| Crystal | Symmetry | System | Theory | Remark | Result | measured |
|---|---|---|---|---|---|---|
| AlAgTe2 | No. 115 | at 1 GPa | GGA-PBE | - | volume 31 Å³/atom | AlAgTe2 (I-42d) at ambient pressure: volume = 29.31 Å³/atom (diffraction) |
| ordered W0.25Mo0.75O3 | - | 2D slab, in-plane strain: -1%, biaxial | GLLB-SC | - | electron effective mass 0.57 m₀ | - |
| Sr2AsF | No. 123 | -3% biaxial strain parallel to (001) | SevenNet-l3i5 (machine-learned potential) | without LO-TO splitting | highest-frequency Γ mode without LO–TO splitting 264 cm⁻¹ | - |
| CrSe2 | - | 2D slab, uniaxially strained in-plane by +4%, normal to a shortest lattice vector | r²SCAN | - | magnetic moment 0.8 μB/atom | - |
| Ni2FeMn | No. 44 | +1.5% biaxial strain parallel to (001) | GGA-PBEsol | - | longest Mn bond length in the first coordination shell 2.503 Å; strain along the (001) plane normal -1.609 % | - |
| GeWS3Se | No. 156 | - | rev-vdW-DF2 | - | D(E) averaged from about 0.2 eV below to about 0.2 eV above EF 0.346 states/eV per atom | - |
| ordered Mo0.5W0.5S2 | No. 187 | biaxially strained by +1% in the (0001) plane, cell otherwise fixed | GFN1-xTB (tight binding) | doubtful: it relaxed to a cell whose proportions differ from the given one's by over 8%; without LO-TO splitting | highest-frequency Γ mode without LO–TO splitting 438 cm⁻¹ | - |
| ordered In0.25Ga0.25Al0.5N | No. 111 | +2.25% shear deformation between [110] and [001] | GGA-PBEsol | - | computed energy gap 1.9 eV | - |
| Al2TeSe | R3m | - | LDA | without LO-TO splitting | highest-frequency Γ mode without LO–TO splitting 454 cm⁻¹ | - |
| ordered CdSe0.5Te0.5 | No. 160 | - | HSEsol | - | computed Eg (direct) 0.860 eV | - |
| LiInSe | No. 123 | - | GGA-PBEsol | - | C13 -1.09 GPa; C33 134.6 GPa; C44 5.33 GPa | - |
| WSeTe | No. 164 | - | r²SCAN+D3(BJ) | - | volume 23 Å³/atom | - |